compound	space group	method	average volume per atom [Å^3/atom]	experiment
Sc2PtGe	P21/m	r²SCAN	19.1	-
Lu₁₂Ta₃TcO₂₈	C2	r²SCAN	12.7	-
Ta₄N₅	I4/m	PBEsol	11.0	-
La₄Sb₃S	R-3m	r²SCAN	32.7	-
wolframite-type ScNbO4	P2/c	r2SCAN+rVV10	11.5	-
TaV	Cmmm	r²SCAN	16.1	-
Y3Cu4ScW8O32	C2	HSE06	12.2	-
Hg2In2S	R-3m	r2SCAN+rVV10	24.0	-
CuGaSnS₄	P4₁22	r2SCAN+rVV10	19.1	-
Pb₂O₃	P2₁/c	r²SCAN	15.6	volume = 15.28 Å³/atom (diffraction)
rock-salt InAs	Fm-3m	r²SCAN	23.0	InAs (F-43m): volume = 27.79 Å³/atom (diffraction)
Ag₃BO₃	R-3c	r²SCAN	13.6	volume = 13.59 Å³/atom (diffraction)